Simulation summary

Crystal & Symmetry & Case & Theory & Remark & Result & expt. \\
\hline
Ba1 Cd2 Rb2 S4 & C2/m & with the lattice vectors of Cs2BaCd2S4 & PBEsol & doubtful & directional harmonic mean hole mass ⟨1/mh*⟩⁻¹ 1.159 mₑ & - \\
Li4Ba2SrCaP4 & C2/m & +1.5% uniaxial strain along [100], other dimensions held & PBEsol & - & directional harmonic mean hole mass ⟨1/mh*⟩⁻¹ 0.224 mₑ; strain energy Es 1.038 meV atom⁻¹; uniaxial stress (tension positive) 1.045 GPa & - \\
Hf1 O8 Sn3 & C2/m & - & revTPSS & - & directional harmonic mean hole mass ⟨1/mh*⟩⁻¹ 1.501 mₑ & - \\
cubic double perovskite Ba2ZnWO6 & - & - & AM05 & doubtful & directional harmonic mean hole mass ⟨1/mh*⟩⁻¹ 0.830 mₑ & - \\
K2UO4 & I4/mmm & - & r2SCAN & doubtful & directional harmonic mean hole mass ⟨1/mh*⟩⁻¹ 4.238 mₑ & - \\
PbN3Cl & P21/m & - & MS1 & doubtful & directional harmonic mean hole mass ⟨1/mh*⟩⁻¹ 0.910 mₑ & - \\
Ca3 In4 O9 & R32 & - & PBEsol & doubtful & directional harmonic mean hole mass ⟨1/mh*⟩⁻¹ 1.616 mₑ & - \\
RbInI4O12 & C2 & +0.5% biaxial strain in the (001) plane & PBEsol & doubtful & directional harmonic mean hole mass ⟨1/mh*⟩⁻¹ 2.374 mₑ & - \\
Bi1 Cs1 Sr1 & P4/nmm & - & mBJ & - & directional harmonic mean hole mass ⟨1/mh*⟩⁻¹ 1.292 mₑ; median energy of optical excitations 3.601 eV & - \\
delafossite CuScO2 & R-3m & - & PBEsol+U & doubtful & directional harmonic mean hole mass ⟨1/mh*⟩⁻¹ 1.329 mₑ & - \\
Br3 H1 Si1 & P63 & - & rVV10 & - & directional harmonic mean hole mass ⟨1/mh*⟩⁻¹ 2.097 mₑ & - \\
anatase HfO2 & I41/amd & - & optB88-vdW & - & directional harmonic mean hole mass ⟨1/mh*⟩⁻¹ 1.819 mₑ & - \\
Cd1 Pb4 Se1 Te4 & Imm2 & - & r2SCAN & doubtful & directional harmonic mean hole mass ⟨1/mh*⟩⁻¹ 0.206 mₑ & - \\
Bi2 O2 Se1 & I4/mmm & under uniaxial strain of -1.6% in the [100] direction & PBEsol & - & directional harmonic mean hole mass ⟨1/mh*⟩⁻¹ 0.454 mₑ; strain energy Es 1.879 meV atom⁻¹; uniaxial stress (tension positive) -1.962 GPa & unstrained Bi2 O2 Se1 (I4/mmm): hole mass 2.41 m_e (single crystal, longitudinal, ARPES) \\
C6H6N4O2 & P-1 & +2% (100) biaxial strain & r²SCAN+D3(BJ) & doubtful & directional harmonic mean hole mass ⟨1/mh*⟩⁻¹ 5.142 mₑ & - \\
C6H14N8NiO2 & P21/c & - & rev-vdW-DF2 & doubtful & directional harmonic mean hole mass ⟨1/mh*⟩⁻¹ 8.189 mₑ & - \\
Br2 Cu1 Fe1 I2 & P1 & +2% (010) biaxial strain, out-of-plane dimension fixed & r²SCAN+rVV10 & doubtful & directional harmonic mean hole mass ⟨1/mh*⟩⁻¹ 1.742 mₑ & - \\
F3 P1 S1 & Pmn21 & at p = 8 GPa & vdW-DF-cx & - & directional harmonic mean hole mass ⟨1/mh*⟩⁻¹ 1.387 mₑ & - \\
CH4N2Se & Pmc21 & with the lattice vectors of CH4N2S & r²SCAN+D3(BJ) & doubtful: a control may not isolate what it is meant to, or may not be quite as described & directional harmonic mean hole mass ⟨1/mh*⟩⁻¹ 0.913 mₑ & - \\
LaScAg2Cd2As4 & P3m1 & - & PBEsol & - & directional harmonic mean hole mass ⟨1/mh*⟩⁻¹ 0.103 mₑ & - \\
C10H10Br2CdN6O2 & P-1 & on the lattice of C10H10Cl2CdN6O2 & rVV10 & doubtful & directional harmonic mean hole mass ⟨1/mh*⟩⁻¹ 1.600 mₑ & - \\
Al2 O7 Ti2 & C2/c & under uniaxial strain of +1.5% in the [001] direction & r2SCAN & - & directional harmonic mean hole mass ⟨1/mh*⟩⁻¹ 2.362 mₑ; strain energy Es 0.799 meV atom⁻¹; uniaxial stress (tension positive) 1.615 GPa & - \\
B4 C1 Cl6 O1 & R3m & - & LDA & doubtful & directional harmonic mean hole mass ⟨1/mh*⟩⁻¹ 4.044 mₑ & - \\
monoclinic Ba2BiTaO6 & - & under uniaxial strain of -3% in the [010] direction & r2SCAN & doubtful & directional harmonic mean hole mass ⟨1/mh*⟩⁻¹ 0.416 mₑ & - \\
Al2 O6 Sn1 Zn1 & R3 & - & r2SCAN & - & directional harmonic mean hole mass ⟨1/mh*⟩⁻¹ 2.009 mₑ; median energy of optical excitations 11.40 eV & - \\
SiH2Br2 & C2/c & at 2 GPa & PBEsol+D3(BJ) & doubtful: it relaxed to a cell whose proportions differ from the given one's by over 8% & directional harmonic mean hole mass ⟨1/mh*⟩⁻¹ 1.371 mₑ & - \\
MgCd3STe3 & R3m & - & rMGGAC & - & directional harmonic mean hole mass ⟨1/mh*⟩⁻¹ 0.372 mₑ & - \\
Mg6TiS8 & Fm-3m & - & r²SCAN+rVV10 & - & directional harmonic mean hole mass ⟨1/mh*⟩⁻¹ 0.655 mₑ & - \\
Ga1 P1 Si1 & R3m & - & optB88-vdW & - & directional harmonic mean hole mass ⟨1/mh*⟩⁻¹ 0.237 mₑ; modulus of rigidity (Hill average) 54.75 GPa; Hill-averaged Young's modulus 133.0 GPa; elastic stiffness constant C11 156.0 GPa; elastic stiffness constant C12 44.37 GPa & - \\
ordered In0.125Al0.875As & Pmm2 & - & TASK & doubtful & directional harmonic mean hole mass ⟨1/mh*⟩⁻¹ 0.327 mₑ & - \\
SnBi2PbO6 & R3 & - & PBEsol & - & directional harmonic mean hole mass ⟨1/mh*⟩⁻¹ 3.035 mₑ & - \\
HP-clinoenstatite MgSiO3 & - & +2% (100) biaxial strain & LDA & doubtful & directional harmonic mean hole mass ⟨1/mh*⟩⁻¹ 2.960 mₑ & - \\